Computed values

F6NiPb [R-3]
functional: r2SCAN+U
highest mode slope: 1.7 cm-1/GPa
highest mode Gruneisen parameter: 0.09
least Gruneisen parameter of modes from 50 cm-1: -0.6
bulk modulus: 29 GPa

perovskite CaNbO3
functional: r²SCAN
highest mode slope: 5.2 cm-1/GPa
highest mode Gruneisen parameter: 1.37
least Gruneisen parameter of modes from 50 cm-1: 0.2
bulk modulus: 180 GPa

GaGeSr [P63/mmc]
functional: r²SCAN
highest mode slope: 5.7 cm-1/GPa
highest mode Gruneisen parameter: 1.15
least Gruneisen parameter of modes from 50 cm-1: -0.1
bulk modulus: 49 GPa

1T-NbS2
functional: r2SCAN+rVV10
highest mode slope: 3.5 cm-1/GPa
highest mode Gruneisen parameter: 0.33
least Gruneisen parameter of modes from 50 cm-1: 0.33
bulk modulus: 38 GPa
measured: NbS2 (3-layer polytype, R3m): bulk modulus 57 GPa (powder X-ray diffraction in a diamond anvil cell to 14 GPa)

La3N11Si6 [P4bm]
functional: r²SCAN
highest mode slope: 8.7 cm-1/GPa
highest mode Gruneisen parameter: 1.23
least Gruneisen parameter of modes from 50 cm-1: -0.61
bulk modulus: 161 GPa

CuO3Si [Pmma]
functional: r2SCAN+rVV10
highest mode slope: 3.5 cm-1/GPa
highest mode Gruneisen parameter: 0.15
least Gruneisen parameter of modes from 50 cm-1: -0.86
bulk modulus: 47 GPa

InMnO3 [P63/mmc]
functional: r2SCAN+U
remark: In frozen waves, with the same functional and other k-points, the mode nearest to the one at 305 cm⁻¹ lies at 318, so that frequency is doubtful
highest mode slope: 5.8 cm-1/GPa
highest mode Gruneisen parameter: 1.52
least Gruneisen parameter of modes from 50 cm-1: 0.5
bulk modulus: 189 GPa

N2TiZr [R-3m]
functional: r²SCAN
highest mode slope: 3.2 cm-1/GPa
highest mode Gruneisen parameter: 1.61
least Gruneisen parameter of modes from 50 cm-1: 1.61
bulk modulus: 269 GPa

La3Ga5SnO14 [P321]
functional: r²SCAN
highest mode slope: 4.6 cm-1/GPa
highest mode Gruneisen parameter: 0.82
least Gruneisen parameter of modes from 50 cm-1: -1.15
bulk modulus: 137 GPa

GaLi2Pt [F-43m]
functional: r²SCAN
highest mode slope: 5.7 cm-1/GPa
highest mode Gruneisen parameter: 1.22
least Gruneisen parameter of modes from 50 cm-1: 1.22
bulk modulus: 92 GPa

Pd3S2 [R32]
functional: r²SCAN
highest mode slope: 6.1 cm-1/GPa
highest mode Gruneisen parameter: 2.42
least Gruneisen parameter of modes from 50 cm-1: 1.15
bulk modulus: 113 GPa

MgSnBi2 [I-42d]
functional: r2SCAN+rVV10
highest mode slope: 10.8 cm-1/GPa
highest mode Gruneisen parameter: 1.62
least Gruneisen parameter of modes from 50 cm-1: 1.2
bulk modulus: 36 GPa

Ta4Ni2C [Fd-3m]
functional: r²SCAN
highest mode slope: 3.6 cm-1/GPa
highest mode Gruneisen parameter: 1.26
least Gruneisen parameter of modes from 50 cm-1: -2.1
bulk modulus: 245 GPa

Ir3Ge7-type Mo3Sb7
functional: r²SCAN
highest mode slope: 4.2 cm-1/GPa
highest mode Gruneisen parameter: 2.03
least Gruneisen parameter of modes from 50 cm-1: -0.1
bulk modulus: 115 GPa
measured: bulk modulus 117 GPa (300 K, resonant ultrasound spectroscopy)

CaGaLaO4 [Pnma]
functional: r²SCAN
highest mode slope: 6.5 cm-1/GPa
highest mode Gruneisen parameter: 1.13
least Gruneisen parameter of modes from 50 cm-1: -0.9
bulk modulus: 114 GPa

HoCuIn [P-62m]
functional: r²SCAN
highest mode slope: 4.5 cm-1/GPa
highest mode Gruneisen parameter: 2.19
least Gruneisen parameter of modes from 50 cm-1: 1.3
bulk modulus: 86 GPa

CGaSc3 [Pm-3m]
functional: r²SCAN
highest mode slope: 6.8 cm-1/GPa
highest mode Gruneisen parameter: 1.49
least Gruneisen parameter of modes from 50 cm-1: 0.51
bulk modulus: 107 GPa

YZn12 [I4/mmm]
functional: r²SCAN
highest mode slope: 5.4 cm-1/GPa
highest mode Gruneisen parameter: 1.93
least Gruneisen parameter of modes from 50 cm-1: 1.6
bulk modulus: 94 GPa

Na2Ta4O11 [R-3c]
functional: r²SCAN
highest mode slope: 4.3 cm-1/GPa
highest mode Gruneisen parameter: 0.80
least Gruneisen parameter of modes from 50 cm-1: -2.6
bulk modulus: 166 GPa

Al2BaO14P4 [P-1]
functional: r²SCAN
highest mode slope: 3.0 cm-1/GPa
highest mode Gruneisen parameter: 0.16
least Gruneisen parameter of modes from 50 cm-1: 0.16
bulk modulus: 67 GPa

NiO10Te2V2 [P-1]
functional: r2SCAN+U
highest mode slope: -4.7 cm-1/GPa
highest mode Gruneisen parameter: -0.34
least Gruneisen parameter of modes from 50 cm-1: -0.39
bulk modulus: 65 GPa

O4TiV2 [Fd-3m]
functional: r2SCAN+U
highest mode slope: 4.0 cm-1/GPa
highest mode Gruneisen parameter: 1.03
least Gruneisen parameter of modes from 50 cm-1: -0.63
bulk modulus: 181 GPa

La4LiNiO8 [Cmmm]
functional: r2SCAN+U
highest mode slope: 5.5 cm-1/GPa
highest mode Gruneisen parameter: 1.20
least Gruneisen parameter of modes from 50 cm-1: 0.72
bulk modulus: 153 GPa

Ti3Nb2C4 [C2/m]
functional: r²SCAN
highest mode slope: 3.1 cm-1/GPa
highest mode Gruneisen parameter: 0.98
least Gruneisen parameter of modes from 50 cm-1: 0.28
bulk modulus: 221 GPa